Calculated properties

Al1 Ga1 O3 (space group R32, No. 155), at 2.5 GPa by PET-OMAD-S (machine-learned potential) (remark: without LO-TO splitting) → ω<sub>max</sub>(Γ) 705 1/cm
zinc blende gallium(III) nitride (space group F-43m, No. 216), +1.5% uniaxial strain along [111] by r2SCAN+D3(BJ) → volume per atom 11.7 Å³ per atom [measured: unstrained GaN (P63mc): volume = 11.52 Å³/atom (diffraction)]
Cu1 O2 Tl1 (space group P6<sub>3</sub>/mmc, No. 194), at 12 GPa by GGA-PBE → density 8.704 g/cm3, mean nearest-neighbor separation 1.908 Å, minimum pair distance r<sub>min</sub> around Cu sites 1.794 Å
SnSiO4 (space group Cmmm), +4.5% shear strain between [100] and [010] by GGA-PBEsol → lowest optical-branch frequency at the BZ center (negative for an imaginary mode) 145.0 1/cm
Ti2PtPdSi4 (space group Pm), at 2.5 GPa by r²SCAN → volume per atom 14.5 Å³ per atom
N2 Sc1 Y1 (space group P3m1, No. 156) by PET-MAD-S 1.6 (machine-learned potential) → polycrystalline shear modulus in the Voigt-Reuss-Hill approximation 133.8 GPa, aggregate Young's modulus Y (VRH) 315.4 GPa, elastic tensor component C<sub>11</sub> 333.6 GPa, elastic tensor component C<sub>12</sub> 77.94 GPa, elastic tensor component C<sub>13</sub> 73.14 GPa, elastic tensor component C<sub>33</sub> 358.6 GPa
Ga1 In3 S1 Se3, two-dimensional crystal by GGA-PBE → E<sub>vac</sub> − E<sub>VBM</sub> 6.02 eV
Ge3 N8 Si1 Sn2 (space group Pm, No. 6), +2% biaxial strain in the (001) plane, other dimensions held by PBE0@PBE → computed lowest direct bandgap 2.898 eV
IrPt2NiSi2 (space group R-3m) by revPBE → density of states within about 0.2 eV of the Fermi energy 0.604 states/eV per atom
Al3PAs2 (space group Imm2), -1% uniaxial strain along [010] by GGA-PBEsol → volume per atom 22.0 Å³ per atom
IrRhAl6 (space group P-6m2) by vdW-DF2 (remark: doubtful: it includes the strain energy of another functional's geometry) → enthalpy of formation -0.50 eV per atom
B4 Nb1 Sc1 (space group P6/mmm, No. 191) by PET-OMAD-S (machine-learned potential) (remark: without LO-TO splitting) → ω<sub>max</sub>(Γ) 786 1/cm
Mg1 O6 Zn5 (space group Cm, No. 8), +1.2% uniaxial strain along [100] by GGA-PBE → cell length a 17.24 Å, b 3.272 Å, c 5.254 Å, density 5.012 g/cm3, mean nearest-neighbor separation 1.997 Å, distance from magnesium to the closest atom in its first coordination shell 1.982 Å
CsCl-type ScAg by GGA-PBEsol → density of states within about 0.2 eV of the Fermi energy 0.843 states/eV per atom, polarization-averaged intraband plasma energy 4.976 eV, orientationally averaged ρλ figure of merit 10.35 10⁻¹⁶ Ω m²
La2PbSnO6 (space group P4/mmm) by SevenNet-l3i5 (machine-learned potential) → enthalpy of formation -1.86 eV per atom
Fe1 Li2 Te2 (space group P-4m2, No. 115) by r²SCAN (remark: not the ground state) → magnetization M 0.80 μB/atom
actinium trichloride (AcCl<sub>3</sub>) (space group P6<sub>3</sub>/m, No. 176), on the lattice of AcBr3 by HSE → computed energy gap 6.35 eV
ordered Cd<sub>0.5</sub>Hg<sub>0.5</sub>S (space group P3m1, No. 156) by GGA-PBE → computed energy gap 0.27 eV
Pb2 S2 Se1 Zn1 (space group Cm, No. 8) by PET-MAD-S 1.6 (machine-learned potential) → polycrystalline shear modulus in the Voigt-Reuss-Hill approximation 9.09 GPa, aggregate Young's modulus Y (VRH) 23.59 GPa, ν<sub>VRH</sub> 0.297, isotropic aggregate V<sub>P</sub> 2.229 km/s, transverse wave speed c<sub>T</sub> in a polycrystalline solid 1.197 km/s, Debye temperature from elastic constants 132.4 K
cubic STO, +2% biaxial strain in the (001) plane, other dimensions held by GGA-PBE → lowest optical-branch frequency at the BZ center (negative for an imaginary mode) -227.9 1/cm, relative permittivity ε<sub>r</sub> (electronic contribution, averaged over directions) 6.450, static refractive index n(0) averaged over directions 2.540, birefringence n<sub>∥</sub> − n<sub>⊥</sub> relative to the optic axis 0.020 [measured: unstrained SrTiO3 (Pm-3m): electronic permittivity = 6.2 (from n squared), refractive index = 2.409 (single crystal, at 589 nm); unstrained SrTiO3 (phase not stated): size of the birefringence = 0.0024 (single crystal, fully 18O-substituted, approximate low-temperature maximum, under 1.40 kV/cm along [110], rotating analyzer)]
Cr1 Re1 S6 (space group P4/m, No. 83) by MACE-MPA-0 (machine-learned potential) → enthalpy of formation -0.03 eV per atom
Ba1 O9 Sr2 Ti3 (space group P-3m1, No. 164), +2% biaxial strain in the (0001) plane, other dimensions held by MACE-MPA-0 (machine-learned potential) → strain-induced change in total energy 12.65 meV per atom, average in-plane stress (tensile positive) 7.713 GPa
Br6 Ge1 Pb1 (space group P312, No. 149), on the lattice of PbSnBr6 by HSE → computed energy gap 2.07 eV
Al2 Cd1 Ge1 O6 (space group R3, No. 146), +2.25% shear strain between [1-100] and [11-20] by HSE06@PBE → computed energy gap 4.18 eV
ordered CdS<sub>0.5</sub>Se<sub>0.5</sub> (space group R-3m, No. 166) by GGA-PBE → cell length a 3.963 Å, c 19.45 Å, density 6.323 g/cm3, mean nearest-neighbor separation 2.787 Å
HfZrN2 (space group P-6m2), +1% uniaxial strain along [1-100] by optB86b-vdW (remark: doubtful) → mean Fermi velocity ⟨v<sub>F</sub>⟩ 4.612 10⁵ m/s
O4 Ta1 Ti1 (space group Cmmm, No. 65), at 5 GPa by GGA-PBEsol → volume per atom 10.9 Å³ per atom
CuSbS2 (space group Pnma), +1% uniaxial strain along [001] by GGA-PBEsol → strain-induced change in total energy 0.392 meV per atom, uniaxial stress (tension positive) 0.695 GPa
In3 Sn1 (space group C2/m, No. 12) by WC (remark: doubtful) → DOS at E<sub>F</sub> 0.433 states/eV per atom
Hf2 Nb1 Sc1 (space group Pmm2, No. 25), -0.75% biaxial strain in the (001) plane by optB88-vdW → density of states within about 0.2 eV of the Fermi energy 0.960 states/eV per atom, mean Fermi velocity ⟨v<sub>F</sub>⟩ 2.887 10⁵ m/s
Al1 Ga2 Gd1 O6 (space group R3, No. 146), +1.5% uniaxial strain along [0001] by HSE → magnetization M 0.70 μB/atom
HfGe (space group F-43m) by GGA-PBEsol → volume per atom 27.2 Å³ per atom